{"formula": "monoclinic HfKO₃", "sg": "C2/m", "xc": "vdW-DF-cx", "calculated smallest valence-to-conduction band gap at the same k-point [eV]": 3.456}
{"formula": "monoclinic As₂OSe₂", "sg": "P2₁", "xc": "HSE06+D3(BJ)", "calculated E_gap [eV]": 0.94}
{"formula": "LaPtAsF", "sg": "P4/nmm", "xc": "PET-MAD-S 1.6 (machine-learned potential)", "remark": "doubtful: it relaxed to a cell whose proportions differ from the given one's by over 8%; without LO-TO splitting", "maximum zone-center phonon frequency (no LO-TO splitting) [cm-1]": 252}
{"formula": "GdSH", "sg": "P63/mmc", "xc": "MVS", "magnetization M [Bohr magnetons per atom]": 2.33}
{"formula": "tetragonal Sn₂GaZnBa", "sg": "I-4m2", "xc": "PET-MAD-S 1.6 (machine-learned potential)", "remark": "without LO-TO splitting", "maximum zone-center phonon frequency (no LO-TO splitting) [cm-1]": 159}
{"formula": "B2CSe", "sg": "I-42d", "xc": "SevenNet-l3i5 (machine-learned potential)", "elastic tensor component C44 [GPa]": 153.3, "Poisson's ratio (Hill)": 0.293, "longitudinal sound velocity vl (polycrystalline) [km/s]": 9.159, "S-wave velocity of the polycrystalline material [km/s]": 4.956, "Debye temperature derived from elastic moduli [K]": 761.1}
{"formula": "cubic ZnW₃", "sg": "Pm-3n", "xc": "HSEsol", "calculated E_gap [eV]": 0.00}
{"formula": "tetragonal SnHgCuAuS₄", "sg": "I-4", "xc": "r²SCAN", "lowest zone-center optical phonon frequency (negative if imaginary) [cm-1]": -37.61}
{"formula": "hexagonal Mo₃WS₈", "sg": "P-6m2", "xc": "LDA", "elastic tensor component C13 [GPa]": 13.28, "elastic tensor component C33 [GPa]": 65.23, "elastic tensor component C44 [GPa]": 24.37, "Poisson's ratio (Hill)": 0.200}
{"formula": "rhombohedral GaInTe₂", "sg": "R-3m", "xc": "r²SCAN", "ΔHf [eV per atom]": -0.30}
{"formula": "triclinic CsHHfF₆", "sg": "P1", "xc": "WC", "remark": "doubtful: it includes the strain energy of another functional's geometry", "ΔHf [eV per atom]": -3.10}
{"formula": "trigonal disodium hexafluorozirconate", "sg": "P-31m", "xc": "r2SCAN+D3(BJ)", "ΔHf [eV per atom]": -3.65}
{"formula": "cubic ZrCa₆O₈", "sg": "Fm-3m", "xc": "PET-OMat-S (machine-learned potential)", "volume per atom [A^3/atom]": 14.9}
{"formula": "rhombohedral InCaSeS", "sg": "R3m", "case": "constrained to the CaYSeS lattice", "xc": "PBEsol", "N(E) within ~0.2 eV of EF [states/eV per atom]": 0.697, "mean Fermi velocity ⟨vF⟩ [10⁵ m/s]": 2.378}
{"formula": "rhombohedral AgCNS", "sg": "R3m", "case": "[1-100] axis strained uniaxially by +1.5%", "xc": "r²SCAN", "remark": "without LO-TO splitting", "maximum zone-center phonon frequency (no LO-TO splitting) [cm-1]": 2204, "experiment": "unstrained AgCNS (C2/c): highest zone-centre phonon 2150 cm⁻¹ (powder, Raman)"}
{"formula": "tetragonal Zn₂GeSiAs₄", "sg": "I-42m", "xc": "optB88-vdW", "remark": "doubtful: it includes the strain energy of another functional's geometry", "ΔHf [eV per atom]": -0.12}
{"formula": "tetragonal CaSiAs₂", "sg": "I-42d", "xc": "PET-MAD-S 1.6+D3(BJ) (machine-learned potential)", "remark": "without LO-TO splitting", "maximum zone-center phonon frequency (no LO-TO splitting) [cm-1]": 423}
{"formula": "rhombohedral Cd₃Mg₂S₅", "sg": "R3m", "xc": "r²SCAN", "low-frequency dielectric constant": 7.8}
{"formula": "trigonal Sn₂STe₃", "sg": "P-3m1", "case": "constrained to the Mo₂STe₃ lattice", "xc": "rVV10", "N(E) within ~0.4 eV of EF [states/eV per atom]": 0.640}
{"formula": "K4OBrI", "sg": "I4mm", "xc": "TASK", "calculated smallest valence-to-conduction band gap at the same k-point [eV]": 3.852}
{"formula": "cubic palladium silicide", "sg": "Fm-3m", "xc": "PBEsol", "remark": "without LO-TO splitting", "maximum zone-center phonon frequency (no LO-TO splitting) [cm-1]": 325}
{"formula": "YTiSb", "sg": "P4/nmm", "xc": "PET-MAD-S 1.6 (machine-learned potential)", "Hill shear modulus [GPa]": 40.94, "E_Hill [GPa]": 104.3, "elastic tensor component C11 [GPa]": 106.5, "elastic tensor component C12 [GPa]": 70.53, "elastic tensor component C13 [GPa]": 48.12, "elastic tensor component C33 [GPa]": 146.0}
{"formula": "monoclinic Cd₄ZnBeS₆", "sg": "Cm", "xc": "r²SCAN", "lowest zone-center optical phonon frequency (negative if imaginary) [cm-1]": 51.22, "mean electronic dielectric constant ε∞": 5.388, "static refractive index n(0) averaged over directions": 2.321}
{"formula": "orthorhombic SnInAg₂Ba", "sg": "Imm2", "xc": "PBEsol", "N(E) within ~0.2 eV of EF [states/eV per atom]": 0.511, "intraband plasma frequency ωp (isotropic average) [eV]": 4.243, "direction-averaged resistivity scaling figure of merit (ρ0λ) [10⁻¹⁶ Ω m²]": 20.08}
{"formula": "tetragonal Al₄Co₆NbTa", "sg": "I4/mmm", "case": "biaxially strained by -1.5% in the (001) plane", "xc": "WC", "N(E) within ~0.4 eV of EF [states/eV per atom]": 0.546}
{"formula": "trigonal TiSiC₂", "sg": "P3m1", "case": "at 9 GPa", "xc": "PBEsol", "calculated smallest valence-to-conduction band gap at the same k-point [eV]": 1.045}
{"formula": "ZrTa2Ru", "sg": "P4mm", "xc": "optPBE-vdW", "N(E) within ~0.2 eV of EF [states/eV per atom]": 0.752, "mean Fermi velocity ⟨vF⟩ [10⁵ m/s]": 4.925}
{"formula": "fcc elemental silver", "case": "[110] axis strained uniaxially by -1%", "xc": "LDA", "calculated E_gap [eV]": 0.00, "experiment": "unstrained Ag (Fm-3m): band gap 0 eV (a metal, no gap)"}
{"formula": "tetragonal Na₂TeBr₄I₂", "sg": "I4/m", "xc": "HSE06", "volume per atom [A^3/atom]": 38.3}
{"formula": "monoclinic Ca₄Zn₂SbAsBi₂", "sg": "Cm", "xc": "PBEsol", "volume per atom [A^3/atom]": 26.6}
{"formula": "tetragonal La₄GeP", "sg": "P4/mmm", "xc": "MS-PBEl", "calculated E_gap [eV]": 0.00}
{"formula": "tetragonal Li₂NaKTe₂", "sg": "P4mm", "xc": "PBEsol", "ΔHf [eV per atom]": -1.01}